Calculations on Pb3SnSSe3 in Cm with HSE06 yield a mean atomic volume of 28.4 Å³ per atom.
With PBEsol, we obtain for the (110) Heusler HfPd2Sn surface (thickness t = 11.5 Å) a workfunction of 4.36 eV.
With r²SCAN, we obtain for a Zr substitutional on Ti in SnB2TiO6 in R-3 (substituted fraction x = 1/4) (remark: doubtful: the cell isn't fully relaxed) a substitution energy of -1.28 eV.
Calculations on an O substitutional on N (site 3 of 6) in Zr4TiCrN6 in P3m1 (substituted fraction x = 1/24) with PBEsol yield a DOS within ~0.4 eV of E_F of 0.321 states/eV per atom, a spin polarisation near the Fermi level of -10.65 %, a net μ_spin per cell of 7.76 μ_B and a maximum local spin moment of 1.877 μ_B.
Calculations on La2BiSbO8 in C2 with HSE06 yield an E_f of -2.23 eV per atom.
With MACE-MPA-0 (machine-learned potential), we obtain for a neutral vacant C site (site 3 of 3) in Ti8C4O3 in C2/m (30-atom cell, μ_i = μ_i(pure element)) a defect formation enthalpy ΔH_f of 1.61 eV.
With PBEsol, we obtain for the (100) ErRu2Si2 surface in I4/mmm (thickness t = 8.3 Å) a workfunction of 4.39 eV.
With r²SCAN, we obtain for a neutral As vacancy (site 3 of 3) in Ga7AlN5As3 in Cm (32-atom cell) a DOS within ~0.4 eV of E_F of 0.118 states/eV per atom.
Calculations on W2MoSiC4 in P3m1 with r²SCAN yield a lattice parameter a of 3.129 Å and a cell parameter along the c axis of 11.44 Å.
Calculations on a Mo substitutional on P in Cu3PSe4 in I-42m (substituted fraction x = 1/5) with HSE06 yield a theoretical largest energy gap near the Fermi level of 0.742 eV, a theoretical energy gap between occupied and unoccupied states of 0.742 eV, a net μ_spin per cell of 1 μ_B and a maximum local spin moment of 1.015 μ_B. Experimentally, undoped Cu3PSe4 (Pmn21) has a band gap of 1.35 eV (optical band gap).
With PBEsol, we obtain for a P substitutional on O (site 2 of 3) in Cd3ZnO4 in Pmn21 (substituted fraction x = 1/16) a net μ_spin per cell of 1.074 μ_B and a maximum local spin moment of 0.310 μ_B.
Calculations on a neutral O vacancy (site 1 of 4) in K3BiO4 in P-1 (32-atom cell, from the pure elements) with LDA (remark: doubtful: it includes the strain energy of another functional's geometry) yield a defect formation enthalpy ΔH_f of 1.58 eV.
With HSE06, we obtain for the (010) Cd5HgO6 surface in C2/m (thickness t = 15.0 Å) a DOS within ~0.2 eV of E_F of 0.086 states/eV per atom.
Calculations on Zr4AlN2 in Cmcm with HSE06 yield a DOS within ~0.4 eV of E_F of 0.319 states/eV per atom.
Calculations on a P substitutional on O in MgAl2O4 spinel in Fd-3m (substituted fraction x = 1/32) with r²SCAN yield a lattice parameter a of 8.156 Å, a ⟨d_NN⟩ (dopant site, 4-fold coordination) of 2.328 Å and a lattice volume change on a per-atom basis of 2.669 %.
Calculations on Ag4TeSe3S2 in Cm with r²SCAN yield a reflectance (589 nm) of 44.63 %, an index of refraction n for 589 nm light of 2.880, an extinction coefficient k at 589 nm of 2.398, an index of refraction n for 193 nm light of 1.267 and an extinction coefficient k at 193 nm of 1.607.
With r²SCAN, we obtain for ZnSe in Pmmn a mean atomic volume of 24.6 Å³ per atom. In experiments on ZnSe (F-43m), the volume is 22.76 Å³/atom (diffraction).
With r2SCAN+SOC, we obtain for the (11-20) surface of Ta3TiC4 in R-3m (6.2 Å film) (remark: doubtful: it includes the strain energy of another functional's geometry) an E_surf of 3.60 J/m².
Calculations on Hf4SbAs2P in P-6m2 with r2SCAN+SOC yield a DOS within ~0.4 eV of E_F of 0.279 states/eV per atom.
Calculations on Ni substituting for Rh (next to 6 Al and 3 U) in URhAl in P-62m (1 in 9) with r²SCAN (remark: doubtful) yield a substitution energy of 0.94 eV.
With optB86b-vdW, we obtain for a neutral vacant La site (site 2 of 2) in La3ScO6 in Amm2 (30-atom cell, μ_i = μ_i(pure element)) (remark: doubtful: it includes the strain energy of another functional's geometry) a defect formation enthalpy ΔH_f of 13.17 eV.
Calculations on AcLaTl2Se4 in P2/m with SevenNet-l3i5 (machine-learned potential) yield an E_f of -1.45 eV per atom.
Calculations on an As substitutional on Si (next to 3 Ni and 6 Ta) in TaNiSi in P-62m (16.7% As substitution) with optB88-vdW yield a DOS within ~0.4 eV of E_F of 0.697 states/eV per atom.
Calculations on C3NH5Br in P-1 with HSE06+D3 yield a mean atomic volume of 10.8 Å³ per atom. In experiments on it, the volume is 10.66 Å³/atom (100 K, diffraction).
Calculations on the (110) surface of Pb3SnSe3Te in P4mm (6.3 Å film) with PBEsol yield an EA of 3.37 eV.
With SG4, we obtain for the (100) BaPd2Ag4 surface in I4/mmm (thickness t = 3.5 Å) a workfunction of 4.42 eV.
Calculations on the (001) La4Zn2O surface in I4/mmm (thickness t = 21.8 Å) with HSE06 (remark: doubtful: it includes the strain energy of another functional's geometry) yield an E_surf of 0.72 J/m².
Calculations on the (100) surface of MnPdNiGa in I-4m2 (3.8 Å film) with PBEsol+DMFT yield a max. long-lived d moment (PM state) of 4.052 μ_B and a largest instantaneous d-shell moment m_inst of 4.118 μ_B.
With r²SCAN, we obtain for Ca substituting for Mg (14-fold site) in Mg3Ag4Al in I4/mmm (1 in 15) a substitution energy of 0.37 eV.
Calculations on the (010) Hg2Zn2S3Se surface in Cm (thickness t = 6.0 Å) with HSE06 yield a theoretical energy gap of 2.63 eV.
Calculations on the (101) surface of Ga6Sn in P4/nbm (4.7 Å film) with r²SCAN yield a workfunction of 4.36 eV.
With MS-B86bl, we obtain for the (100) RuSn2 surface in I4/mcm (thickness t = 15.9 Å) a theoretical energy gap of 0.00 eV.